Simulation summary

| Formula | Space group | Case | Functional | Remark | Result | measured |
|---|---|---|---|---|---|---|
| V(PO4)F (vanadium fluorophosphate) | No. 15 | (11-1)-oriented surface, terminated by a half layer of O over P, a half layer of O and 2 O | r2SCAN+U | - | Δz of surface O (positive away from the slab center) 0.03 Å | - |
| Cd2B2O5 (cadmium pyroborate) | No. 2 | hole self-trapping | r2SCAN | - | energy gain of the trapped state over the delocalized state 0.81 eV; energy level above the valence band maximum 1.96 eV; lattice distortion energy 1.15 eV; hopping barrier 0.32 eV | - |
| AgZn3GaS5 | P1 | S vacancy, site 1a at 0.1 0.13 0.4 | r2SCAN with HSE06 band edges | further charges may be stable | 0–0 transition energy for electron capture starting from charge state +2 1.44 eV; Franck-Condon shift d_FC for capture of an electron by a center of charge +2 1.10 eV; avg. phonon energy (e⁻ capture at q = +2) 19 meV; classical electron capture barrier for charge state +2 0.03 eV | - |
| Mg3Sb2 (magnesium antimonide) | No. 164 | Sb-site Sn | r2SCAN+rVV10 with HSE06 band edges | - | (-1/0) defect level above the top of the valence band 0.01 eV; (-1/0) defect level below the bottom of the conduction band 0.62 eV | - |
| ScInAs2O8 (110) | No. 119 | terminated by 2 O over InAs, from the bulk band edges | r2SCAN | - | ionization potential 8.5 eV | - |
| Y7Rh3 | P63mc | (10-10) surface, ending in Y over 2 Y | r2SCAN | - | work function 2.9 eV | - |
| AlBa3O4F (100) | No. 62 | terminated by O (out of OF) over F (out of OF), 2 Ba, Al, 2 O, Ba, O, O, Ba, 2 O, Al, 2 Ba, OF, OF and 2 Ba, from the bulk band edges | HSE06 | - | ionization potential 5.4 eV | - |
| FeY6Sb2 | No. 189 | - | r2SCAN+rVV10 | - | volume 27 Å³/atom | volume 26.85 Å³/atom (diffraction) |
| Sc6As5Te (10-1) | No. 12 | terminated by Sc over Sc4As5Te | r2SCAN | - | surface formation energy 0.7 J/m2 | - |
| C18H16CdN14O2 (01-1) | No. 2 | terminated by H2N over HN, from the bulk band edges | HSE06 | - | ionization potential 6.7 eV | - |
| Cu2ZnSiS4 (copper zinc silicon sulfide) | No. 31 | Cu-on-Zn antisite defect | r2SCAN with HSE06 band edges | - | unpaired electron count at charge 0 1; unpaired electron count at charge -1 0.00 | - |
| LaAsS3 (010) | No. 33 | terminated by S over 2 S, from the bulk band edges | HSE06 | - | ionization potential 4.8 eV | - |